[rigid-ion Morse (force field)] Mg3ZnO4 (space group C2/m), -1.2% biaxial strain in the (001) plane: volume = 9.3 Å³ per atom
[PBE] Bi₃V₃N₈ (space group Pm): volume = 17.5 Å³ per atom
[MEAM (force field)] L12-ordered Fe₃Pt: volume = 12.6 Å³ per atom [experimental value: volume 12.97 Å³/atom (diffraction)]
[PET-OMAD-S (machine-learned potential)] TiIr₃O₈ (space group C2/m), external pressure of 2.5 GPa: volume = 10.4 Å³ per atom
[SevenNet-0 (machine-learned potential)] Rb₂Sn₂O₅ (space group P4/mmm), uniaxially strained by +2.4% along [100]: volume = 17.1 Å³ per atom
[PBE] NaPdGa₆ (space group P4/mmm): volume = 19.9 Å³ per atom
[EAM (force field)] Co₂Ni (space group Cm), uniaxially strained by +1% along [001]: volume = 11.5 Å³ per atom
[PBEsol] CrSeO₄ (space group C2/c): volume = 15.4 Å³ per atom
[PET-MAD-S 1.6 (machine-learned potential)] Sc₃GaN₄ (space group P4/mmm): volume = 10.9 Å³ per atom
[PBEsol+D3(BJ)] zinc-blende aluminum nitride: volume = 10.4 Å³ per atom [experimental value: AlN (P63mc): volume 10.43 Å³/atom (diffraction)]
[PBE] CrFeZnTl (space group P4mm) (remark: not the ground state): volume = 16.1 Å³ per atom
[PBE] BiCu3S3 (space group R-3): volume = 19.2 Å³ per atom [experimental value: BiCu3S3 (P212121): volume 19.26 Å³/atom (diffraction)]
[PBEsol] HfNbTi2O8 (space group Cmm2): volume = 11.2 Å³ per atom
[AM05] cubic Ba₂BiTaO₆ (space group Fm3̄m): volume = 15.9 Å³ per atom
[PBEsol] LiMg (space group P6̄m2), under biaxial strain of -1.5% in the (101̄0) plane: volume = 20.7 Å³ per atom
[rev-vdW-DF2] AlBN₂ (space group Amm2): volume = 10.3 Å³ per atom